| crystal | space group | system | method | remark | result | experimental value |
|---|---|---|---|---|---|---|
| AgZnAlF6 | P-31c | at 300 K | r2SCAN | - | lattice thermal conductivity 1.7 W/(m K); isotopically pure lattice thermal conductivity 1.7 W/(m K); lattice thermal conductivity in 100 nm grains 1.5 W/(m K); lattice thermal diffusivity 0.64 mm²/s; isochoric heat capacity 2.61 MJ/(m³ K); heat capacity weighted anharmonic linewidth percent of frequency 4.2 | - |
| CsRb₃Mg₂Pb₂ | Pm | at 300 K | r2SCAN | - | lattice thermal conductivity (a) 0.40 W/(m K); lattice thermal conductivity (b) 0.64 W/(m K); lattice thermal conductivity (c) 0.43 W/(m K) | - |
| β-HfNBr | R-3m | at 300 K | r2SCAN+rVV10 | - | lattice thermal conductivity 14 W/(m K); isotopically pure lattice thermal conductivity 14 W/(m K); lattice thermal conductivity in 100 nm grains 9.2 W/(m K); lattice thermal diffusivity 7.5 mm²/s; isochoric heat capacity 1.87 MJ/(m³ K); heat capacity weighted anharmonic linewidth percent of frequency 0.60 | - |
| chalcopyrite zinc silicon arsenide | - | at 300 K | r2SCAN | - | lattice thermal conductivity 22 W/(m K); isotopically pure lattice thermal conductivity 23 W/(m K); lattice thermal conductivity in 100 nm grains 7.8 W/(m K); lattice thermal diffusivity 13 mm²/s; isochoric heat capacity 1.74 MJ/(m³ K); heat capacity weighted anharmonic linewidth percent of frequency 0.46 | thermal conductivity 14 W/(m K) (300 K) |
| SrIn2As2 | P63/mmc | at 300 K | r2SCAN+rVV10 | - | lattice thermal conductivity 5.4 W/(m K); isotopically pure lattice thermal conductivity 5.4 W/(m K); lattice thermal conductivity in 100 nm grains 3.4 W/(m K); lattice thermal diffusivity 3.8 mm²/s; isochoric heat capacity 1.42 MJ/(m³ K); heat capacity weighted anharmonic linewidth percent of frequency 0.90 | - |
| Li₂VF₆ | P4₂/mnm | at 300 K | r2SCAN+U | - | lattice thermal conductivity 2.8 W/(m K); isotopically pure lattice thermal conductivity 2.8 W/(m K); lattice thermal conductivity in 100 nm grains 2.5 W/(m K); lattice thermal diffusivity 0.85 mm²/s; isochoric heat capacity 3.24 MJ/(m³ K); heat capacity weighted anharmonic linewidth percent of frequency 6.2 | - |
| CsGdMnSe3 | Cmcm | at 300 K | r2SCAN+rVV10 | - | lattice thermal conductivity 1.5 W/(m K); isotopically pure lattice thermal conductivity 1.5 W/(m K); lattice thermal conductivity in 100 nm grains 1.2 W/(m K); lattice thermal diffusivity 1.1 mm²/s; isochoric heat capacity 1.31 MJ/(m³ K); heat capacity weighted anharmonic linewidth percent of frequency 1.8 | - |
| Sc₂OSe₂ | C2/m | at 600 K | r2SCAN | - | lattice thermal conductivity (a) 3.0 W/(m K); lattice thermal conductivity (b) 5.2 W/(m K); lattice thermal conductivity (c) 2.1 W/(m K) | - |
| AgGaSiSe₄ | I4̄ | at 600 K | r2SCAN+rVV10 | - | lattice thermal conductivity 1.1 W/(m K); isotopically pure lattice thermal conductivity 1.1 W/(m K); lattice thermal conductivity in 100 nm grains 0.79 W/(m K); lattice thermal diffusivity 0.64 mm²/s; isochoric heat capacity 1.68 MJ/(m³ K); heat capacity weighted anharmonic linewidth percent of frequency 4.6 | - |
| Ca₂RhTiO₆ | P2₁/c | at 600 K | r2SCAN | - | lattice thermal conductivity 3.4 W/(m K); isotopically pure lattice thermal conductivity 3.4 W/(m K); lattice thermal conductivity in 100 nm grains 2.9 W/(m K); lattice thermal diffusivity 0.97 mm²/s; isochoric heat capacity 3.47 MJ/(m³ K); heat capacity weighted anharmonic linewidth percent of frequency 5.8 | - |
| RbGaH₂ | Pnma | at 300 K | r2SCAN | - | lattice thermal conductivity (a) 0.79 W/(m K); lattice thermal conductivity (b) 2.9 W/(m K); lattice thermal conductivity (c) 1.1 W/(m K) | - |
| monoclinic fergusonite lutetium niobate | - | at 600 K | r2SCAN | - | lattice thermal conductivity (a) 3.0 W/(m K); lattice thermal conductivity (b) 2.4 W/(m K); lattice thermal conductivity (c) 2.9 W/(m K) | - |
| MgTi2VO6 | R3 | at 300 K | r2SCAN+U | - | lattice thermal conductivity (a) 12 W/(m K); lattice thermal conductivity (b) 12 W/(m K); lattice thermal conductivity (c) 13 W/(m K) | - |
| CsYbS₂ | R3̄m | at 300 K | r2SCAN+rVV10 | - | lattice thermal conductivity (a) 6.2 W/(m K); lattice thermal conductivity (b) 6.2 W/(m K); lattice thermal conductivity (c) 3.3 W/(m K) | - |
| Fe₆Ga₅ | C2/m | at 300 K | r2SCAN | metallic, and in good metals electrons carry most of the heat; the lattice part leaves out scattering by electrons, so may be too high | lattice thermal conductivity (a) 2.5 W/(m K); lattice thermal conductivity (b) 2.1 W/(m K); lattice thermal conductivity (c) 2.2 W/(m K) | - |
| germanium disulfide (GeS₂) | I4̄2d | at 300 K | r2SCAN | - | lattice thermal conductivity 7.4 W/(m K); isotopically pure lattice thermal conductivity 7.6 W/(m K); lattice thermal conductivity in 100 nm grains 4.8 W/(m K); lattice thermal diffusivity 4.9 mm²/s; isochoric heat capacity 1.50 MJ/(m³ K); heat capacity weighted anharmonic linewidth percent of frequency 0.63 | - |